Simulation summary

1. Sn2ZrNbO6 (R3m): PBE (remark: doubtful: it includes the strain energy of another functional's geometry) ΔH_f -2.17 eV/atom
2. cubic titanium (Im-3m): r2SCAN (remark: doubtful: the cell is unstable against strain in DFT) stiffness matrix element C11 88.87 GPa, stiffness matrix element C12 124.1 GPa, stiffness matrix element C44 43.78 GPa
3. cubic NiPd (Pm-3m): PBEsol D_calc 10.83 g cm⁻³, average nearest-neighbor distance 2.543 Å, lattice parameter a 2.937 Å, average Ni-site bond length (8 nearest neighbors) 2.543 Å
4. orthorhombic W₂TiMoSe₈ (Pmm2), +1% biaxial strain in the (010) plane: GFN1-xTB (tight binding) (remark: doubtful: it relaxed to a cell whose proportions differ from the given one's by over 8%) mean atomic volume 19.3 Å3/atom
5. Cd2AsBr (P3m1), +1% biaxial strain in the (0001) plane, other dimensions held: PBEsol wavenumber of the lowest-lying optical phonon at the Brillouin zone centre (negative if imaginary) 32.05 cm^-1
6. monoclinic WMoS₂Se₂ (Cm), +3.6% shear strain between [010] and [001]: PBE+D3(BJ) wavenumber of the lowest-lying optical phonon at the Brillouin zone centre (negative if imaginary) 116.7 cm^-1, average ε_∞ 13.37, directionally averaged long-wavelength refractive index 3.656
7. tetragonal MgZnSSe (P4/mmm): PET-OMat-S (machine-learned potential) ΔH_f -0.88 eV/atom
8. tetragonal niobium phosphide (I4₁md): PBE (remark: without LO-TO splitting) highest phonon wavenumber at q = 0 (without LO–TO splitting) 381 cm^-1 [expt.: highest zone-centre phonon 391 cm⁻¹ (single crystal, Raman at room temperature)]
9. Li2Be2CTe (P4mm): RPBE (remark: doubtful: it includes the strain energy of another functional's geometry) ΔH_f -0.01 eV/atom
10. cubic Lu₂ZnS₄ (Fd-3m): PBEsol+D3(BJ) mean atomic volume 21.4 Å3/atom
11. trigonal Ge₇Sn (P3m1), +1% biaxial strain in the (0001) plane: PBEsol relative change in the (0001) interplanar spacing -0.479 %
12. cubic Sc₃CdC (Pm-3m): SCAN mean atomic volume 18.7 Å3/atom
13. hexagonal W₃MoTe₈ (P-6m2): PBEsol (remark: doubtful) orientationally averaged effective hole mass (harmonic average) 0.504 m0
14. trigonal Hg₄S₂SeTe (P3m1): r2SCAN mean atomic volume 29.3 Å3/atom
15. cubic Ga₄SbP₃ (P-43m): PBEsol Poisson's ratio (Hill) 0.247, calculated Vickers hardness (empirical relation) 6.839 GPa, longitudinal wave speed c_L in a polycrystal 5.379 km/s, S-wave velocity of the polycrystalline material 3.117 km/s, Debye temperature from elastic constants 367.7 K
16. rhombohedral AlBNAs (R3m): PBEsol wavenumber of the lowest-lying optical phonon at the Brillouin zone centre (negative if imaginary) 151.8 cm^-1
17. Sb8Se3Te (P3m1): r2SCAN (remark: doubtful: it includes the strain energy of another functional's geometry) ΔH_f -0.08 eV/atom
18. monoclinic Fe₂NiPtB₄ (Pm), -2% biaxial strain in the (001) plane: PBEsol lattice parameter a 3.893 Å, b-axis lattice constant 3.050 Å, lattice parameter c 5.616 Å, D_calc 10.18 g cm⁻³, average nearest-neighbor distance 1.950 Å, minimum first-shell coordination distance d_min of B 1.807 Å
19. hexagonal WSi2 (P6222): r2SCAN mean atomic volume 13.4 Å3/atom [expt.: WSi2 (I4/mmm): volume 13.48 Å³/atom (diffraction)]
20. monoclinic GaAlB₂N₄ (Cm), -2% biaxial strain in the (100) plane: HSE06@PBE calculated direct gap E_g,dir 5.476 eV
21. cubic perovskite calcium zirconium oxide, at 1.5 GPa: PBEsol wavenumber of the lowest-lying optical phonon at the Brillouin zone centre (negative if imaginary) -182.7 cm^-1
22. Tb3Co2Ge3 (Cmcm): PBE lattice parameter a 4.176 Å, b-axis lattice constant 10.51 Å, lattice parameter c 14.07 Å
23. trigonal PbZn₅S₆ (P3m1), on the lattice of HgZn5S6: HSE06+D3(BJ) calculated band gap 1.58 eV
24. tetragonal Sc₃InN₄ (I4/mmm), +2% biaxial strain in the (001) plane, other dimensions held: PBEsol average nearest-neighbor distance 2.238 Å, minimum first-shell coordination distance d_min of N 2.181 Å, distance from N to its farthest first-shell neighbor 2.347 Å